## cadmium tin oxide (CdSn$_{5}$O$_{6}$), free-standing 2D crystal, -1.6% equibiaxial in-plane strain
r2SCAN results
calculated band gap: 1.61 eV

## Pb5Sn2S7 (Immm)
r2SCAN results
remark: doubtful: the gap is so narrow that the bands may be inverted
average electron effective mass: 0.12 mₑ

## ordered YIn$_{0.5}$Al$_{0.5}$N$_{2}$ (C2/m, No. 12)
PET-OMat-S+D3(BJ) (machine-learned potential) results
bulk elastic modulus: 173 GPa

## B5N3As2 (Cm)
MACE-MPA-0 (machine-learned potential) results
remark: doubtful: it relaxed to a cell whose proportions differ from the given one's by over 8%
volume per atom: 8.7 Å3/atom

## RhGa2Al6 (P-62m)
WC results
average DOS within approximately ±0.2 eV of the Fermi level: 0.272 states/eV per atom

## LaFeCN (P4/nmm, No. 129), external pressure of 15 GPa
LDA results
average DOS within approximately ±0.2 eV of the Fermi level: 0.380 states/eV per atom

## Mg$_{2}$SiO$_{4}$ (P-3m1, No. 164), uniaxial strain ∥ [1-100]: -0.75%
AM05 results
calculated smallest direct gap: 4.861 eV
expt.: unstrained Mg2SiO4 (forsterite, Pnma): band gap = 8.4 eV (single crystal)

## ZnAlSbSe (R3m, No. 160)
optPBE-vdW results
volume per atom: 27.4 Å3/atom

## HfTiSnS6 (R3)
HSE06+D3 results
calculated band gap: 1.34 eV

## Zr-Ta-Ti-Sn compound ZrTa$_{2}$Ti$_{3}$Sn$_{3}$ (Amm2, No. 38)
HSE06 results
calculated band gap: 0.00 eV

## MoRu6Co (Cmm2)
r2SCAN results
a-axis lattice constant: 5.409 angstrom
unit cell dimension b: 8.505 angstrom
lattice parameter c: 4.663 angstrom
density: 11.79 g/cm³
mean nearest-neighbour distance: 2.615 angstrom
shortest Ru–X distance (X in the first shell): 2.605 angstrom

## D024 TiPt$_{3}$ (P6$_{3}$/mmc, No. 194), (10-10) in-plane biaxial strain of +0.5%
r2SCAN results
relative change in the (10-10) interplanar spacing: -0.411 %

## samarium palladium germanide (SmPdGe) (Cmcm, No. 63)
PBEsol results
average DOS within approximately ±0.4 eV of the Fermi level: 2.825 states/eV per atom
highest spin magnetic moment among all atomic sites: 5.524 μ_B

## chromium phosphide (CrP$_{2}$) (P6$_{3}$/mmc, No. 194)
B3LYP results
calculated smallest direct gap: 1.301 eV

## WAu5 (P-62m), +2.4% biaxial strain in the (0001) plane
r2SCAN results
relative change in the (0001) interplanar spacing: -2.305 %

## C3IN (P21/m)
SCAN+rVV10 results
average electron effective mass: 0.85 mₑ

## BeCdGeO$_{4}$ (I-4, No. 82)
SevenNet-0+D3(BJ) (machine-learned potential) results
shear modulus (VRH average): 41.58 GPa
aggregate Young's modulus Y (VRH): 108.4 GPa
single-crystal elastic constant C11: 172.0 GPa
single-crystal elastic constant C12: 89.11 GPa
single-crystal elastic constant C13: 69.54 GPa
single-crystal elastic constant C33: 89.73 GPa

## YTaN$_{2}$O (Fmmm, No. 69)
DD-RSH-CAM results
calculated smallest direct gap: 1.841 eV
expt.: YTaN2O (alloy, Pnma): band gap = 2.1 eV (diffuse reflectance)

## SnPbSeTe (P4/nmm, No. 129)
rev-vdW-DF2 results
heat of formation: -0.43 eV per atom

## ordered Hg$_{0.2}$Zn$_{0.8}$S$_{0.4}$Se$_{0.6}$ (R3m, No. 160)
PBEsol results
harmonic average of the effective mass of holes over crystal directions: 0.239 mₑ

## CuIrAl10 (Pmmm)
r2SCAN results
average DOS within approximately ±0.4 eV of the Fermi level: 0.310 states/eV per atom

## Hf-Mo compound Hf$_{5}$Mo$_{2}$ (I4/mmm, No. 139)
r2SCAN results
volume per atom: 20.3 Å3/atom

## lithium lanthanum iron oxide (LiLa$_{2}$FeO$_{6}$) (R-3, No. 148), uniaxial strain ∥ [0001]: +0.75%
LDA+U results
remark: not the ground state
average electron effective mass: 1.39 mₑ

## tantalum molybdenum sulfide (TaMo$_{2}$S$_{4}$) (C2/m, No. 12)
PBEsol results
volume per atom: 16.0 Å3/atom

## AsSCl (P-1, No. 2)
rVV10 results
average electron effective mass: 0.56 mₑ

## Cu$_{9}$NTe$_{3}$ (Pm-3m, No. 221)
r2SCAN results
average DOS within approximately ±0.4 eV of the Fermi level: 0.232 states/eV per atom
shear modulus (VRH average): 12.07 GPa
aggregate Young's modulus Y (VRH): 34.65 GPa
single-crystal elastic constant C11: 97.28 GPa
single-crystal elastic constant C12: 84.99 GPa
single-crystal elastic constant C44: 18.93 GPa

## lutetium indium chloride (LuInCl$_{6}$) (C2, No. 5)
PET-MAD-S 1.6+D3(BJ) (machine-learned potential) results
volume per atom: 27.5 Å3/atom

## ordered Zn$_{0.5}$Hg$_{0.5}$S$_{0.25}$Se$_{0.75}$ (P-42$_{1}$m, No. 113)
PBEsol results
photon energy at which the absorption coefficient reaches 10 μm⁻¹: 1.552 eV
reflectance (589 nm): 29.80 %
extinction coefficient k at 589 nm: 0.881
refractive index n (λ = 193 nm): 1.980
extinction coefficient k at 193 nm: 1.817

## Y-Li-In compound Y$_{5}$LiIn$_{4}$ (P4/mmm, No. 123)
MN15-L results
calculated band gap: 0.00 eV

## Ti-Mo-Ru compound TiMoRu$_{2}$ (P4/mmm, No. 123), (100) in-plane biaxial strain of -1.6%
PBEsol results
mean Fermi velocity ⟨v$_{F}$⟩: 4.217 10⁵ m/s
strain energy E$_{s}$: 11.14 meV per atom
average in-plane stress (σ$_{xx}$ + σ$_{yy}$)/2 (tensile > 0): -7.673 GPa

## Ga$_{4}$In$_{3}$P$_{5}$As$_{2}$ (R3m, No. 160), (0001) in-plane biaxial strain of +3%
PET-MAD-S 1.6 (machine-learned potential) results
strain energy E$_{s}$: 18.07 meV per atom
average in-plane stress (σ$_{xx}$ + σ$_{yy}$)/2 (tensile > 0): 3.970 GPa

## Ag9Li (Pmmm)
PBEsol results
a-axis lattice constant: 2.898 angstrom
unit cell dimension b: 3.935 angstrom
lattice parameter c: 14.44 angstrom
density: 9.861 g/cm³
mean nearest-neighbour distance: 2.831 angstrom